Tl2BiP2S7 (C2/c): calculated and measured properties

### Volume
| source | value | notes |
|---|---|---|
| optB88-vdW | 26.06 Å³/atom | calculated |
| PBE0 | 27.58 Å³/atom | calculated |
| GGA-PBEsol | 25.26 Å³/atom | calculated |
| vdW-DF2 | 29.12 Å³/atom | calculated |
| r²SCAN-L | 26.64 Å³/atom | calculated |
| r²SCAN | 26.63 Å³/atom | calculated |
| rVV10 | 26.11 Å³/atom | calculated |
| OFR2 | 25.6 Å³/atom | calculated |
| vdW-DF-cx | 24.93 Å³/atom | calculated |
| vdW-DF3-opt2 | 25.28 Å³/atom | calculated |
| HSE06 | 27.68 Å³/atom | calculated |
| LAK | 27.89 Å³/atom | calculated |
| LDA | 23.67 Å³/atom | calculated |
| GGA-PBE | 28.31 Å³/atom | calculated |
| expt. | 25.30 Å³/atom | 175 K, diffraction |